DFT results

Compound, Symmetry, Case, Theory, Remark, Result, observed
GeSi9, Cm, +2% [010] uniaxial strain, HSE06@PBE, -, computed Eg 0.90 eV, -
KLaAl2Ge2, Pmm2, -, DFT-PBEsol, -, electronic DOS in a window of about ±0.2 eV centered on the Fermi energy 0.410 states/eV per atom, -
GaAlN2, Pm, -, DFT-HSE06, doubtful: the result may owe much to the strain of another method's geometry, computed Eg 4.51 eV, -
MoOS, P4/nmm, -, PBEsol+U, doubtful: it relaxed to a cell whose proportions differ from the given one's by over 8%, computed Eg 0.00 eV, -
Nd2CdCo4Ge4, Cmcm, -, DFT-PBE, -, average volume per atom 17.6 Å^3/atom, -
Au, I4/mmm, -, DFT-r2SCAN, -, average volume per atom 18.0 Å^3/atom, "Au (Fm-3m): volume 16.88 Å³/atom (293 K, diffraction)"
Cd4S2SeTe, Pm, -, PBE+D3(BJ), -, "Hill-averaged shear modulus GH 13.37 GPa; isotropic Young's modulus in the Voigt–Reuss–Hill (VRH) scheme 36.85 GPa; Poisson's ratio (Voigt–Reuss–Hill average) 0.378; speed of sound (longitudinal, polycrystalline) 3.594 km/s; transverse elastic wave velocity in the polycrystal 1.592 km/s", -
α-GeTe, R3m, -, DFT (LDA), without LO-TO splitting, highest Γ-point phonon frequency 120 cm-1, "highest zone-centre phonon 122 cm⁻¹ (rhombohedral, A1 mode, Raman)"
AlGa2P3, P3m1, -, DFT-r2SCAN, -, average volume per atom 20.3 Å^3/atom, -
HfZr2N3, C2/m, Immm order, DFT-PBE, -, electronic DOS in a window of about ±0.4 eV centered on the Fermi energy 0.313 states/eV per atom, -
LaSiGeTaO8, I-4m2, -1.5% biaxial strain in the (100) plane, DFT-PBE, -, hole effective mass mh* harmonically averaged over directions 4.249 m_0; strain energy 7.676 meV per atom; mean in-plane stress (negative in compression) -6.685 GPa, -
FeCo2Ni, P2/m, -, PET-OMat-S (machine-learned potential), -, frequency of the lowest Γ-point optical mode (negative values denote imaginary frequencies) 129.5 cm-1, -
HfTiSiGe, Pm, -, PET-OMat-S (machine-learned potential), -, average volume per atom 16.7 Å^3/atom, -
In2Ga6Te3Se5, P3m1, pressure: 2 GPa, r2SCAN+D3(BJ), -, hole effective mass mh* harmonically averaged over directions 0.214 m_0, -
wurtzite LiF, -, "(11-20)-plane biaxial strain: +2%, cell clamped out of plane", CHGNet 0.3.0 (machine-learned potential), -, strain energy 1.954 meV per atom; mean in-plane stress (negative in compression) 1.413 GPa, -
PbFeTaO5, C2/c, -, DFT-r2SCAN, -, net magnetization 0.00 μB/atom, -
NaCuO, P4/mmm, -, DFT (LDA), doubtful: it includes the strain energy of another functional's geometry, ΔEf -0.99 eV/atom, -
rock-salt CdS, -, -, r2SCAN+D3(BJ), -, bulk modulus 87 GPa, CdS (P63mc): bulk modulus 59 GPa
K4BiSbO5, Amm2, -, DFT-PBE, -, a 6.504 Å; b 4.048 Å; c 18.98 Å; density 3.770 g/cc; mean distance to the closest neighbouring atom 2.283 Å, -
SnSeO5, Pnma, -, HSEsol, -, computed smallest direct gap 1.136 eV, -
CuCrO2, C2/m, "biaxial ε∥ = -1%, (001) plane", mBJ, doubtful, hole effective mass mh* harmonically averaged over directions 1.478 m_0, -
SnSi4C5, P3m1, "biaxial ε∥ = -0.75%, (0001) plane", GFN1-xTB (tight binding), -, average volume per atom 11.5 Å^3/atom, -
NaNbO3, Amm2, -, DFT-HSE06, -, computed Eg 3.39 eV, NaNbO3 (Pbcm): band gap 3.4 eV (photoconductivity)
Ta3Hg, Pm-3m, -, DFT-PBEsol, -, density 17.26 g/cc; mean distance to the closest neighbouring atom 2.935 Å; a 4.151 Å; average Ta-site bond length (12 nearest neighbors) 2.935 Å, -